Simulation summary

Crystal	Space group	Theory	Mean atomic volume [Å^3/atom]	observed
α-CaF2	-	r²SCAN+D4	13.3	volume = 13.50 Å³/atom (100 K, diffraction)
orthorhombic CaZrO3	#62	revTPSS	13.0	volume = 12.87 Å³/atom (diffraction)